We ran r2SCAN meta-GGA on Ir1 Li1 Pd1 Ti1 (F-43m, no. 216) and found that its average volume per atom is 13.8 Å³/atom.
We ran GGA-PBE on Eu1 Ni5 P3 (Cmcm, no. 63) and found that its magnetization M is 0.00 μ_B/atom.
We ran r2SCAN meta-GGA on B1 N4 Ni1 Sc4 (P4/nmm, no. 129) and found that its D_calc is 4.67 g cm⁻³, its decomposition energy (negative if stable) is 16 meV atom⁻¹, its E_coh per atom is 6.40 eV per atom and its total DOS at the Fermi energy is 0.19 per eV per atom.
When F6 Hg1 Pd1 Rb2 (P21/c, no. 14) is calculated with r2SCAN meta-GGA, the magnetization M is 0.00 μ_B/atom.
When Cu1 Mn1 Si2 Th1 (P42/mmc, no. 131) is calculated with GGA-PBE, the average volume per atom is 16.8 Å³/atom.
We ran r²SCAN+rVV10 on Cr2 O6 Tc1 (P42/mnm, no. 136) and found that its magnetization M is 0.78 μ_B/atom.
We ran r²SCAN fit to orders on Cr2 Hg1 S1 Se3 (Imm2, no. 44) and found that its magnon bandwidth from energy mapping is 89 meV, its Curie-Weiss temperature from energy mapping is 307 K and its spin stiffness D (fit to magnetic orderings) is 94 meV Å².
When As1 O4 Sb1 (C2/c, no. 15) is calculated with r²SCAN+D4, the average volume per atom is 12.3 Å³/atom. When As1 O4 Sb1 (P21/m) is measured, the volume is 14.65 Å³/atom (diffraction).
When vanadium(II) oxide (VO) (Pmmn, no. 59) is calculated with r2SCAN meta-GGA, the magnetization M is 0.00 μ_B/atom.
When F6 Sc1 Zr1 (R-3m, no. 166) is calculated with r2SCAN meta-GGA, the magnetization M is 0.00 μ_B/atom.
When Fe7 O12 Ti1 (C2/m, no. 12) is calculated with r²SCAN+U, the D_calc is 4.85 g cm⁻³ and the decomposition energy (negative if stable) is 37 meV atom⁻¹.
We ran evGW0 on rocksalt silver monochloride (Fm-3m, no. 225) and found that its computed energy band gap is 2.70 eV. Experimentally, it has a band gap of 3.0 eV.